Task: estimate the DFT-HSE06 result for matlockite-type calcium hydride bromide (under biaxial strain of -1% in the (001) plane).
Answer: computed energy band gap 5.1 eV

Task: estimate the DFT-PBE result for an ultrathin sheet of MoS<sub>2</sub> (molybdenum disulfide) (both in-plane lattice constants changed by +1.2%).
Answer: computed energy band gap 1.4 eV

Task: estimate the GW (G₀W₀@PBE) result for Ga4SeS3 (space group Pm).
Answer: computed energy band gap 2.6 eV

Q: What does DFT-HSE06 give for Pb2SSe (space group Pmmm)?
A: The computed energy band gap is 0.9 eV.
In the lab, PbS0.5Se0.5 (alloy, Fm-3m) shows a band gap of 0.33 eV (300 K).

Task: estimate the SCAN result for ordered InTe<sub>0.5</sub>S<sub>0.5</sub> (space group Ima2).
Answer: computed energy band gap 0.2 eV

Q: What does DFT-PBE give for ordered Cd<sub>0.25</sub>Zn<sub>0.75</sub>S (space group Amm2)?
A: The computed energy band gap is 1.6 eV.
Experimentally, Cd0.25Zn0.75S (alloy, P63mc) has a band gap of 3.2 eV (film, optical absorption).

Task: estimate the r2SCANh result for Cu2O (space group Pn-3m) (+1.2% biaxial strain in the (111) plane).
Answer: computed energy band gap 1.5 eV
As measured, unstrained Cu2O (Pn-3m) has a band gap of 2.0 eV (bulk).

Q: What does DFT-HSE06 give for CrO<sub>3</sub> (chromium trioxide) (space group Ama2) (ε_[001] = -0.75%, uniaxial) (remark: doubtful: the step to a band edge, which was taken from another method's bands, may not hold here)?
A: The computed energy band gap is 3.2 eV.
Experimentally, unstrained CrO3 (Ama2) has an optical gap of 2.0 eV (crystalline).

Task: estimate the DFT (LDA) result for a sheet of Bi2Te3.
Answer: computed energy band gap 0.9 eV

Q: What does DFT-PBE give for rhombohedral trinickel diselenide (space group R32)?
A: The computed energy band gap is 0.0 eV.

Q: What does HSE06@PBE give for a sheet of SnSSe (-0.75% uniaxial strain in its plane, at right angles to a shortest lattice vector)?
A: The computed energy band gap is 1.6 eV.

Task: estimate the HSE06@PBE result for ordered Sb<sub>2</sub>Se<sub>1.5</sub>Te<sub>1.5</sub> (space group Pmn2<sub>1</sub>) (under biaxial strain of -1% in the (010) plane).
Answer: computed energy band gap 0.6 eV
Experiment gives unstrained Sb2Se1.5Te1.5 (alloy) an optical gap of 0.09 eV (optical properties).

Q: What does DFT-PBEsol give for wurtzite AlP (space group P63mc)?
A: The computed energy band gap is 1.8 eV.
Experiment gives AlP (F-43m) a band gap of 2.52 eV (0 K, indirect).

Q: What does GW (G₀W₀@PBE) give for MgGeO<sub>2</sub> (space group P4mm) (at the lattice parameters of MgSnO<sub>2</sub>)?
A: The computed energy band gap is 2.7 eV.

Task: estimate the TPSS result for HfTi<sub>2</sub>N<sub>3</sub> (space group I4/mmm) (under biaxial strain of +1.2% in the (100) plane).
Answer: computed energy band gap 0.0 eV

Q: What does optB88-vdW give for ordered Ga<sub>0.125</sub>Al<sub>0.875</sub>P (space group Pm) (ε_[010] = +2%, uniaxial)?
A: The computed energy band gap is 1.6 eV.

Q: What does PBE+D3(BJ) give for RbI (rubidium iodide) (space group Fm-3m) (at the lattice parameters of KI)?
A: The computed energy band gap is 4.2 eV.
In the lab, unstrained RbI (rocksalt, Fm-3m) shows a band gap of 6.1 eV.

Task: estimate the DFT-PBEsol result for Hf2Zr3C5 (space group R-3m) (on the lattice of Hf2Ta3C5).
Answer: computed energy band gap 0.0 eV

Task: estimate the HSE06@PBE result for MgS (space group P63mc) (at 3 GPa).
Answer: computed energy band gap 4.7 eV

Q: What does HSE06@PBE give for CaBe<sub>2</sub>As<sub>2</sub> (space group P-3m1) (ε_[0001] = -2%, uniaxial)?
A: The computed energy band gap is 1.3 eV.

Q: What does DFT-PBEsol give for Lu<sub>2</sub>CaS<sub>4</sub> (space group Fd-3m)?
A: The computed energy band gap is 2.4 eV.

Task: estimate the DFT-PBE result for ordered Hf<sub>0.5</sub>Ti<sub>0.5</sub>O<sub>2</sub> (space group P2<sub>1</sub>) (+3% uniaxial deformation along [001], cell otherwise fixed).
Answer: computed energy band gap 2.6 eV
As measured, Hf0.5Ti0.5O2 (orthorhombic, Pbcn) has an optical gap of 3.42 eV (nanostructure, nanocrystalline sputtered film, allowed indirect transition, optical transmission).

Task: estimate the DFT-r2SCAN result for BaHgPb (space group C2/m) (under biaxial strain of +1.5% in the (001) plane).
Answer: computed energy band gap 0.0 eV

Q: What does HSEsol give for C (carbon) (space group Fmmm) (+4.5% shear deformation between [010] and [001])?
A: The computed energy band gap is 0.0 eV.
Measurements on unstrained C (diamond, Fd-3m) find a band gap of 5.4 eV (298 K).